Measurements on InSe (P-6m2) find a band gap of 1.31 eV (4 K, near-band-edge photoluminescence peak). Calculations on ε-InSe (P-6m2) with GW (G₀W₀@PBE) yield a computed E_gap of 0.82 eV. Calculations on GeSi2N4 (Cc) (-0.8% uniaxial strain along [100]) with HSE06@PBE yield a computed E_gap of 4.73 eV.